Simulation summary

Calculations on a sheet of SnMgO2 with DFT-PBEsol (remark: doubtful) yield an ionisation energy of 5.50 eV.

Calculations on rock-salt PbSe (space group Fm-3m) with DFT-PBEsol yield an a of 6.104 Å, a mass per unit volume of 8.359 g cm⁻³, a mean nearest-neighbour (NN) spacing of 3.052 Å and a mean Pb–neighbor distance (6 nearest neighbors) of 3.052 Å. When it is measured, a = 6.128 Å (powder diffraction file) and the density is 8.15 g/cm³ (300 K).

With hybrid DFT (HSE06), we obtain for P substituting for S (P_S) (site 2 of 3) in a sheet of ordered MoS1.5Se0.5 (x_P = 8.33%) (remark: doubtful) an ionisation energy of 5.87 eV.

Calculations on Ir substituting for Nb (Ir_Nb) in rhombohedral KNbO3 (space group R3m) (1 of 9 replaced) with DFT-PBEsol (remark: doubtful) yield a substitution energy E_sub of 7.68 eV.

With DFT-PBEsol, we obtain for F substituting for O (F_O) (next to 1 Nb and 2 V) in VNbO4 (space group Imm2) (x_F = 12.5%) (remark: doubtful: the average over energy may be far from the value at the Fermi level itself, and can even change the other way) a density of electronic states g(E) within roughly 0.4 eV on either side of the Fermi level of 0.333 states/eV per atom and a spin polarization ratio near the Fermi energy of 48.39 %.

With DFT (r2SCAN), we obtain for a (010) slab of Al3P2As (space group Imm2) (5.9 Å thick) an electron affinity (EA) of 5.09 eV.

Calculations on a (11-20) slab of CuPt-ordered GaP0.5As0.5 (3.9 Å thick) with MACE-MPA-0 (machine-learned potential) yield a γ_surf of 0.58 J m⁻².

With DFT-PBE, we obtain for a (001) film of ordered NiGe0.5Si0.5 (ca. 12 Å thick, in the ordered crystal's own setting, outermost Ge sites occupied by Hf) an E_vac − E_F of 3.39 eV.